LuIrSi (Pnma): calculated and measured properties

Volume. Calculations give 17 Å³/atom with r²SCAN, 17.27 Å³/atom with GGA-PBE and 16.84 Å³/atom with r2SCAN+rVV10. Experiment gives 16.97 Å³/atom (diffraction).